Calculated properties

Q: What does PBEsol give for the (100) surface of Li4CuNCl2 [Immm] (3.6 Å film)?
A: The electron affinity is 2.83 eV.

Q: What does HSE06 give for the neutral Se vacancy (site 3 of 5) in a sheet of Pt4S3Se5 (36 atoms per supercell)?
A: The computed widest gap near the Fermi level is 0.879 eV and the computed gap between filled and empty levels is 0.879 eV.

Q: What does r²SCAN+rVV10 give for Bi incorporated on the Si sublattice (site 1 of 3) in breyite (calcium metasilicate) [P-1] (site fraction 1/6)?
A: The net spin moment of the cell is 1 μB and the largest spin moment on one atom is 0.317 μB.

Task: estimate the PBEsol result for SrAgIn2 [R-3m].
Answer: volume 27.5 Å³ per atom

Q: What does LDA give for Cd incorporated on the Rh sublattice in CsCl-type RhIn (site fraction 1/16)?
A: The substitution energy is 1.91 eV.

Task: estimate the HSE06 result for the neutral Sc vacancy (12-fold site) in Sc3AgIn2 [P4/mmm] (24 atoms per supercell).
Answer: density of states within about 0.4 eV of the Fermi level 0.582 states/eV per atom

Q: What does r²SCAN give for Zr3InN2 [P6_3/mmc]?
A: The lattice constant a is 3.257 Å and the lattice constant c is 20.38 Å.

Q: What does HSE06 give for a neutral Al antisite on the Ag site (site 3 of 3) in Sr2Ag4In3Al [P-4m2] (30 atoms per supercell)?
A: The density of states within about 0.4 eV of the Fermi level is 0.420 states/eV per atom.

Task: estimate the HSE06 result for the (11-20) surface of LiMnIrO6 [P312] (5.0 Å film).
Answer: computed band gap 2.02 eV

Q: What does rev-vdW-DF2 give for a 2D sheet of W2SeTe3 [P2/m] (2 ML)?
A: The ionization potential is 4.50 eV.

Task: estimate the PBEsol result for BaPd2SnSb [P4/nmm].
Answer: volume 23.6 Å³ per atom

Q: What does MACE-MPA-0 (machine-learned potential) give for the neutral Mg vacancy (next to 9 Mg and 3 Ni) in Mg5Ni [P-62m] (Ni-rich environment, 36 atoms per supercell)?
A: The formation energy is 0.82 eV.

Q: What does r²SCAN give for the neutral Cl vacancy (1-fold site) in a sheet of AgAuCl4 (silver tetrachloroaurate) (36 atoms per supercell)?
A: The net spin moment of the cell is 1 μB and the largest spin moment on one atom is 0.363 μB.

Task: estimate the MACE-MPA-0 (machine-learned potential) result for a neutral Ag antisite on the Ge site in AgInGeO4 [I-4] (28-atom host supercell, chemical potentials taken from the elemental phases).
Answer: formation energy 7.25 eV

Task: estimate the r²SCAN+rVV10 result for the Fe8Ga(110) surface [I4/mmm] (thickness t = 17.9 Å).
Answer: work function 4.86 eV

Q: What does optB88-vdW give for LaYGa2 [P4/mmm]?
A: The computed band gap is 0.00 eV.

When undoped Ag2CdSiS4 (Pmn21) is measured, the band gap is 2.56 eV (powder, diffuse reflectance).
Q: What does HSE06 give for Te incorporated on the S sublattice (site 1 of 3) in Ag2CdSiS4 [Pmn2_1] (12.5% Te doping)?
A: The computed widest gap near the Fermi level is 1.526 eV and the computed gap between filled and empty levels is 1.526 eV.

Q: What does r²SCAN give for Hg incorporated on the In sublattice in delafossite silver indium oxide (site fraction 1/7)?
A: The largest spin moment on one atom is 0.060 μB.

Q: What does PET-OMat-S (machine-learned potential) give for a neutral Al antisite on the La site in La2Au3GaAl4 [P-4m2] (30-atom host supercell, chemical potentials taken from the elemental phases)?
A: The formation energy is 3.34 eV.

Task: estimate the optB86b-vdW result for the Pd3Ag2Sn(010) surface [Cmmm] (thickness t = 18.4 Å).
Answer: work function 4.68 eV

Q: What does r²SCAN give for the (100) surface of PbTe2 [I4/mcm] (13.8 Å film)?
A: The computed smallest direct gap is 0.415 eV.

Q: What does r²SCAN give for Zr2Rh2SbAs [P-4m2]?
A: The elastic Debye temperature is 350.4 K.

Experiment gives NiWO4 (P2/c) a band gap of 3.0 eV (monoclinic wolframite, powder, 300 K, optical absorption).
Task: estimate the r²SCAN+rVV10 result for wolframite nickel tungstate (remark: not the ground state).
Answer: computed widest gap near the Fermi level 1.719 eV and computed gap between filled and empty levels 1.719 eV

Task: estimate the HSEsol result for the (10-10) surface of Ti2V4W3 [P-3m1] (11.3 Å film) (remark: doubtful: it includes the strain energy of another functional's geometry).
Answer: surface energy 3.23 J/m²

Task: estimate the r²SCAN+D3(BJ) result for the (010) surface of CuSbSe [Pnma] (8.2 Å film).
Answer: computed band gap 0.00 eV

Task: estimate the HSE06 result for Sr2Ag2ZrSe4S [Cm].
Answer: mean distance from S to its 2 nearest neighbours 2.610 Å and mean distance from Se to its 2 nearest neighbours 2.670 Å

Task: estimate the PBEsol result for Pd incorporated on the Au sublattice (next to 7 Ag, 3 Au and 2 Sn) in Au5Ag5Sn2 [C2/m] (site fraction 1/15).
Answer: density of states within about 0.4 eV of the Fermi level 0.301 states/eV per atom

Q: What does PBEsol give for La3RuIn [R3c]?
A: The density of states within about 0.4 eV of the Fermi level is 0.864 states/eV per atom.

Q: What does PBEsol give for ScV2Ga4 [I4/mmm]?
A: The density of states within about 0.4 eV of the Fermi level is 0.558 states/eV per atom.

Task: estimate the PBEsol result for the neutral Sb vacancy in RhZnSb [F-43m] (24-atom host supercell, chemical potentials taken from the elemental phases).
Answer: formation energy 2.78 eV

Task: estimate the r²SCAN+rVV10 result for Bi incorporated on the Mo sublattice (site 4 of 4) in Mo2S3Te [Pmm2] (site fraction 1/8).
Answer: substitution energy 5.21 eV

Task: estimate the r²SCAN result for Zr2Ti4CrN7 [I4/mmm] (remark: not the ground state).
Answer: formation energy -1.72 eV per atom